tetragonal AuBa₄Ir [I4/mcm] by r2SCAN meta-GGA → volume 38.7 Å³ per atom
monoclinic Cu₂F₂Na₂O₇P₂ [C2/c] by r2SCAN meta-GGA → volume 11.6 Å³ per atom [expt.: volume = 11.61 Å³/atom (120 K, diffraction)]
monoclinic La₃NiPd₂ [P2₁/m] by r2SCAN meta-GGA → volume 24.7 Å³ per atom
trigonal ordered Cs₀.₅Rb₂.₅Bi [P3m1] by r2SCAN+rVV10 → volume 51.2 Å³ per atom
tetragonal MnV₈ [I4/mmm] by r2SCAN meta-GGA → volume 12.9 Å³ per atom
monoclinic IrK₂O₁₂Os₃ [C2] by r2SCAN meta-GGA → volume 14.3 Å³ per atom
monoclinic C₂K₂O₆Tl [C2/m] by r2SCAN meta-GGA → volume 14.6 Å³ per atom
monoclinic AgF₆MgNa₂ [P2₁/c] by r2SCAN meta-GGA → volume 12.5 Å³ per atom
tetragonal BaGaGePt₂ [P4/nmm] by r2SCAN meta-GGA → volume 21.0 Å³ per atom
monoclinic Cl₈CrRb₃Tl₃ [C2/m] by r2SCAN+U+rVV10 → volume 34.1 Å³ per atom
orthorhombic Rb₄S₁₁Ta₂ [Pca2₁] by r2SCAN+rVV10 → volume 27.3 Å³ per atom
Sr2Cr2O7 [P-1] by r2SCAN+U → volume 14.3 Å³ per atom